Simulation summary

formula; space group; system; observed; method; remark; result
SrMg2Ti2O7; Imm2; -; -; rigid-ion Morse (force field); "doubtful; without LO-TO splitting"; highest zone-center phonon 746 cm-1
AgInSnTe3Se; P1; -; -; HSE06; -; volume 33.8 Å³/atom
ordered In0.2Ga0.6Al0.2As; R3m; -; -; B3LYP; -; volume 25.0 Å³/atom
MoRh; P-6m2; -; -; PBEsol; -; resistivity at 300 K 12.4 μΩ cm
TiIrRhIn; I-4m2; -; -; LDA; -; volume 15.0 Å³/atom
ScZrRuRh; F-43m; -; -; PBEsol; -; "Drude plasma energy (mean over directions) 3.990 eV; resistivity times mean free path, ρλ (mean over directions) 17.57 10⁻¹⁶ Ω m²; Poisson's ratio (Hill average) 0.323; longitudinal speed of sound in a polycrystal 5.614 km/s; transverse speed of sound in a polycrystal 2.869 km/s; elastic Debye temperature 375.6 K"
In4Se3S; R3m; at 1 GPa; -; HSE06+D3(BJ); -; lowest optical phonon at the zone centre (negative if imaginary) 26.62 cm⁻¹
VW2; I4/mmm; -; -; HSE06; -; "density of states within about 0.2 eV of the Fermi level 0.405 states/eV per atom; mean Fermi velocity 7.539 10⁵ m/s"
CaNbP; P4/nmm; -; -; PBEsol; without LO-TO splitting; highest zone-center phonon 319 cm-1
NbCo5; P-62m; at the lattice parameters of MnCo5; -; optB88-vdW; -; "density of states within about 0.2 eV of the Fermi level 1.185 states/eV per atom; spin polarisation near the Fermi level 3.31 %; largest spin moment on one atom 0.683 μB"
ordered Rb0.5K1.5TlI3; C2; -; -; LDA; -; "hole mass (harmonic mean over directions) 0.739 m_e; energy of mixing from K2TlI3 and Rb2TlI3 in the Immm structure 0.771 meV/atom"
La2Ru2GeSi; P4mm; -; -; PBEsol; without LO-TO splitting; highest zone-center phonon 347 cm-1
Mg2TiGeO6; R3; -; -; PBEsol; -; static dielectric constant 15.2
MgP4; P21/c; at 10 GPa; -; PBEsol; -; lowest optical phonon at the zone centre (negative if imaginary) 108.7 cm⁻¹
Sr4SbTe2Cl; I4/mmm; biaxially strained by -2.4% in the (100) plane; -; r2SCAN; -; volume 34.9 Å³/atom
NbAs; I41md; -1% biaxial strain in the (110) plane; unstrained NbAs (non-centrosymmetric body-centred tetragonal (NbAs type), I41md): highest zone-centre phonon 268.2 cm⁻¹ (single crystal, 300 K, polarized micro-Raman); PBEsol; without LO-TO splitting; highest zone-center phonon 288 cm-1
CsRbTe; F-43m; -; -; PBEsol; -; electron effective mass 0.31 m_e
Sn2PbSi; P-6m2; -1% uniaxial strain along [0001]; -; HSE06; -; lowest optical phonon at the zone centre (negative if imaginary) 21.69 cm⁻¹
MgMnPt2; Pmmm; -; -; LDA; -; volume 14.3 Å³/atom
HfRu2In; Immm; -; -; HSE06; -; computed band gap 0.00 eV
Be2PdO4; Cmmm; -; -; SevenNet-l3i5 (machine-learned potential); -; lowest optical phonon at the zone centre (negative if imaginary) -487.0 cm⁻¹
Mg3CdTe3S; R3m; -; -; PBEsol; -; "hole mass (harmonic mean over directions) 0.373 m_e; shear modulus (Hill average) 13.17 GPa; Young's modulus (Hill average) 35.69 GPa; highest zone-centre vibration of the computed cell 298.7 cm⁻¹; energy of mixing from Mg3CdTe4 and Mg3CdS4 in the P-43m structure 27.22 meV/atom; Poisson's ratio (Hill average) 0.355"
elpasolite Rb2NaInF6; -; -; -; PBEsol; without LO-TO splitting; highest zone-center phonon 500 cm-1
CdPt5P; P4/mmm; -; -; r2SCAN; without LO-TO splitting; highest zone-center phonon 323 cm-1